GdFeO3-type CsEuBr3: calculated and measured properties

Volume. Calculations give 40.43 Å³/atom with DFT (r2SCAN), 41.54 Å³/atom with DFT-PBE and 42.14 Å³/atom with PBE+U. Measurements give 40.32 Å³/atom (299 K, diffraction).

Band gap. Calculations give 1.41 eV with DFT (r2SCAN) and 0.86 eV with DFT-PBE. In the lab it is 2.9 eV (optical gap, powder, diffuse reflectance).